{"compound": "Co2AlSn", "space_group": "I4/mmm", "method": "PBEsol", "volume [Å³ per atom]": 13.1}
{"compound": "C4O6", "space_group": "P21/c, monoclinic", "method": "PET-MAD-S 1.6+D3(BJ) (machine-learned potential)", "volume [Å³ per atom]": 11.3}
{"compound": "MnPb3Ru4", "space_group": "I4/mmm, tetragonal", "method": "MACE-MPA-0 (machine-learned potential)", "volume [Å³ per atom]": 17.2}
{"compound": "Sc2AuIn", "space_group": "P4/mmm", "method": "mBEEF", "volume [Å³ per atom]": 21.1}
{"compound": "O4Pb2Ta", "space_group": "I4/mmm, tetragonal", "method": "PBEsol", "volume [Å³ per atom]": 15.0}
{"compound": "C14H14N4Se6", "space_group": "P-1", "method": "rVV10", "volume [Å³ per atom]": 11.5}
{"compound": "lead monotelluride", "space_group": "P63/mmc, hexagonal", "system": "-1% uniaxial strain parallel to [0001]", "measured": "unstrained PbTe (Fm-3m): volume 29.18 Å³/atom (diffraction)", "method": "MACE-MPA-0 (machine-learned potential)", "volume [Å³ per atom]": 35.7}
{"compound": "Ge2LiP3", "space_group": "Cm, monoclinic", "method": "r2SCAN", "volume [Å³ per atom]": 20.2}
{"compound": "Co2CrNPd", "space_group": "P4/mmm, tetragonal", "system": "+1.6% uniaxial strain parallel to [001]", "method": "PET-OMat-S (machine-learned potential)", "volume [Å³ per atom]": 11.2}
{"compound": "Ca2N2Sr", "space_group": "P-3m1, trigonal", "method": "LAK", "volume [Å³ per atom]": 18.9}
{"compound": "NiPPt5", "space_group": "P4/mmm, tetragonal", "method": "PBEsol", "volume [Å³ per atom]": 14.5}
{"compound": "Cd2Pb2Se5Sn", "space_group": "P-1, triclinic", "system": "P-1 ordering, 60% unlike pairs", "method": "MACE-MPA-0 (machine-learned potential)", "volume [Å³ per atom]": 27.0}